{"formula": "MgTeO3 (magnesium tellurite)", "sg": "P-31m, No. 162", "xc": "GGA-PBE", "enthalpy of formation [eV/atom]": -1.73}
{"formula": "MnTiI5 (manganese titanium iodide)", "sg": "C2/m, No. 12", "xc": "r2SCAN+U+rVV10", "remark": "the magnetic order is undecided", "highest magnetic moment on any atom [μB]": 4.60, "saturation magnetic polarisation Js [T]": 0.28, "min(E_non-FM) − EFM [meV per magnetic atom]": 0.0}
{"formula": "NdMoBO6", "sg": "P21, No. 4", "observed": "NdMoBO6 (P21/c): volume 12.36 Å³/atom (292 K, diffraction)", "xc": "r2SCAN+rVV10", "average volume per atom [Å³/atom]": 12.2}
{"formula": "PbS", "sg": "Cmcm", "xc": "r2SCAN+rVV10", "E_exfol [meV/Å^2]": 28.9}
{"formula": "CeBeSi (cerium beryllium silicide)", "sg": "P63/mmc, No. 194", "xc": "GGA-PBE", "magnetization M [μB per atom]": 0.00}
{"formula": "K2MgZrS4 (potassium magnesium zirconium sulfide)", "sg": "P2/m, No. 10", "xc": "GGA-PBE", "magnetization M [μB per atom]": 0.00}
{"formula": "RbVSe2 (rubidium vanadium selenide)", "sg": "P-1, No. 2", "xc": "r2SCAN+rVV10", "average volume per atom [Å³/atom]": 30.3}
{"formula": "Ir3Al3Si4 (iridium aluminum silicide)", "sg": "Im-3m, No. 229", "xc": "GGA-PBE", "average volume per atom [Å³/atom]": 15.6}
{"formula": "U2CS", "sg": "C2/m, No. 12", "xc": "r²SCAN", "enthalpy of formation [eV/atom]": -1.02}
{"formula": "Ag5Mn4O10", "sg": "P1", "xc": "a learned potential, which relaxed it where DFT didn't", "MLIP-relaxed volume [Å³/atom]": 11.48, "formation energy E_f from a purely MLIP-based relaxation [eV/atom]": -1.056, "MLIP hull distance at the MLIP-optimized geometry [meV/atom]": 127}
{"formula": "Sr2MnInO5 (strontium manganese indium oxide)", "sg": "Ima2, No. 46", "xc": "HSE", "calculated VBM–CBM gap [eV]": 3.05}
{"formula": "Fe2OsSi (iron osmium silicide)", "sg": "F-43m, No. 216", "xc": "r²SCAN", "highest magnetic moment on any atom [μB]": 2.88, "saturation magnetic polarisation Js [T]": 1.26, "absolute DOS spin polarization at EF [%]": 35, "min(E_non-FM) − EFM [meV per magnetic atom]": 70}
{"formula": "CsMnI3 (cesium manganese iodide)", "sg": "P63/mmc, No. 194", "xc": "r2SCAN+U", "calculated direct band gap [eV]": 3.42}
{"formula": "NaMn2HS2", "sg": "I4mm", "xc": "r²SCAN", "largest altermagnetic band splitting [eV]": 1.58, "average altermagnetic spin splitting [eV]": 0.260, "energy by which the lowest altermagnetic ordering is favored over its best non-AM competitor [meV per magnetic atom]": -0.1}
{"formula": "LiMnH2 (lithium manganese hydride)", "sg": "P4/mmm, No. 123", "xc": "r²SCAN", "highest magnetic moment on any atom [μB]": 2.92, "saturation magnetic polarisation Js [T]": 0.00, "absolute DOS spin polarization at EF [%]": 0.0, "min(E_non-FM) − EFM [meV per magnetic atom]": -74}
{"formula": "CsH2AsO4 (cesium dihydrogen arsenate)", "sg": "P21, No. 4", "observed": "CsH2AsO4 (I-42d): density 3.53 g/cm³ (single crystal)", "xc": "r²SCAN", "crystal density [g/cm³]": 3.62, "E_compound − E_competing phases [meV/atom]": 6, "crystal binding energy relative to isolated atoms [eV/atom]": 3.91}
{"formula": "LiNiFeO3 (lithium nickel iron oxide)", "sg": "Pm, No. 6", "xc": "r2SCAN+U", "calculated direct band gap [eV]": 1.90}
{"formula": "Cs3CoI5 (cesium cobalt iodide)", "sg": "P-43m, No. 215", "xc": "GGA-PBE", "enthalpy of formation [eV/atom]": -1.07}
{"formula": "Cs2RbCl3 (cesium rubidium chloride)", "sg": "P-3m1, No. 164", "xc": "an optimally tuned hybrid (PBE-based, with a spin-orbit correction)", "calculated lowest direct band gap minus fundamental band gap from the optimally tuned hybrid [eV]": 0.00}
{"formula": "Na2Mn3C9Cl8", "sg": "P-3m1, No. 164", "xc": "r2SCAN+rVV10", "crystal density [g/cm³]": 2.60, "E_compound − E_competing phases [meV/atom]": 32, "crystal binding energy relative to isolated atoms [eV/atom]": 5.25}
{"formula": "PdSe6Br2", "sg": "P-1, No. 2", "xc": "r2SCAN+rVV10", "enthalpy of formation [eV/atom]": -0.17}
{"formula": "Rb2LuScCl6", "sg": "P-3m1", "xc": "HSEsol", "magnetization M [μB per atom]": 0.00}
{"formula": "Fe2S3", "sg": "Imm2", "xc": "r²SCAN", "average volume per atom [Å³/atom]": 21.3}
{"formula": "brucite magnesium hydroxide", "xc": "GGA-PBE", "magnetization M [μB per atom]": 0.00}
{"formula": "CrOF", "sg": "Pca21, No. 29", "xc": "r2SCAN+U", "magnetization M [μB per atom]": 0.00}
{"formula": "Li3BO3 (lithium orthoborate)", "sg": "P2/c, No. 13", "xc": "r2SCAN+rVV10", "enthalpy of formation [eV/atom]": -2.40}
{"formula": "BeO (beryllium oxide)", "sg": "P42/mnm, No. 136", "observed": "BeO (P63mc): band gap 10.6 eV", "xc": "DD-r2SCANH", "calculated VBM–CBM gap [eV]": 11.30}
{"formula": "Li47N11Te7", "sg": "Cm, No. 8", "xc": "r²SCAN", "crystal density [g/cm³]": 2.74, "E_compound − E_competing phases [meV/atom]": 31, "crystal binding energy relative to isolated atoms [eV/atom]": 2.88}
{"formula": "Lu2InH (lutetium indium hydride)", "sg": "I-4m2, No. 119", "xc": "r²SCAN", "crystal density [g/cm³]": 9.70, "E_compound − E_competing phases [meV/atom]": -6, "crystal binding energy relative to isolated atoms [eV/atom]": 3.94, "density of states at the Fermi level [per eV per atom]": 0.38}
{"formula": "CaFe2P2 (calcium iron phosphide)", "sg": "I4/mmm, No. 139", "xc": "r²SCAN", "magnetization M [μB per atom]": 0.00}
{"formula": "Te2Se", "sg": "P1", "xc": "r2SCAN+rVV10", "crystal density [g/cm³]": 5.80, "E_compound − E_competing phases [meV/atom]": 24, "crystal binding energy relative to isolated atoms [eV/atom]": 2.54}
{"formula": "Ru-Rh compound Ru2Rh", "sg": "P63/mmc, No. 194", "xc": "r²SCAN", "enthalpy of formation [eV/atom]": 0.00}